HSE06 gives Ni3PtN [Pm-3m] a Poisson's ratio (Hill average) of 0.310, a longitudinal speed of sound in a polycrystal of 5.561 km/s, a transverse speed of sound in a polycrystal of 2.920 km/s and an elastic Debye temperature of 442.1 K.

PET-OMAD-S (machine-learned potential) gives orthorhombic AuLaSi [Pmma] a volume of 22.3 Å³ per atom.

vdW-DF-cx predicts that rhombohedral O3TiV [R3c] (remark: not the ground state) has a largest spin moment on one atom of 2.022 μB.

r²SCAN predicts that zinc blende beryllium telluride ((110) biaxial strain, ε_∥ = +2.4%, ε_⊥ = 0) has a mean distance to the nearest neighbour of 2.479 Å, a shortest distance from Te to its first shell of neighbours of 2.479 Å and a longest distance from Te to its first shell of neighbours of 2.504 Å.

LAK predicts that orthorhombic magnesium hafnate [Cmcm] has a mean electron mass of 0.82 electron masses.

MS-B86bl predicts that W2IrNi [Pmm2] has a density of states within about 0.2 eV of the Fermi level of 0.629 states/eV per atom and a mean Fermi velocity of 4.315 10⁵ m/s.

PBEsol gives hexagonal BGaInP3 [P63mc] ((0001) biaxial strain, ε_∥ = -3%, ε_⊥ = 0) an energy relative to the unstrained cell of 20.51 meV/atom and a mean in-plane stress, positive in tension of -6.214 GPa.

PBEsol gives orthorhombic CuLaS3Sn [Ama2] a bulk modulus of 36 GPa.

LAK gives tetragonal PdPt6Ti [P4/mmm] ((001) biaxial strain, ε_∥ = +2%, ε_⊥ = 0) a density of states within about 0.2 eV of the Fermi level of 0.890 states/eV per atom.

In the lab, unstrained ZnTe (F-43m) shows a volume of 28.22 Å³/atom (diffraction). PET-OMat-S (machine-learned potential) gives ZnTe [F-43m] (+1.5% uniaxial strain along [111]) a volume of 29.8 Å³ per atom.

PET-OMat-S (machine-learned potential) predicts that rhombohedral CsSbTe2 [R3m] has an elastic constant C44 of 13.67 GPa, a Poisson's ratio (Hill average) of 0.285, a longitudinal speed of sound in a polycrystal of 2.675 km/s, a transverse speed of sound in a polycrystal of 1.466 km/s and an elastic Debye temperature of 141.5 K.

PBEsol predicts that tetragonal ordered W0.5Mo0.5Ge0.5Si1.5 [P4/mmm] (remark: without LO-TO splitting) has a top optical phonon of 436 cm⁻¹.

MS2 gives cubic ordered Hf0.5Zr0.5Mo2 [F-43m] a volume of 17.9 Å³ per atom.

PBEsol gives monoclinic scandium niobate [C2/m] (remark: without LO-TO splitting) a top optical phonon of 850 cm⁻¹.

HSE06 predicts that rhombohedral BaBr3Cs [R-3c] has a calculated band gap of 5.51 eV.

r²SCAN gives B11 TiAu [P4/nmm] (remark: without LO-TO splitting) a top optical phonon of 287 cm⁻¹.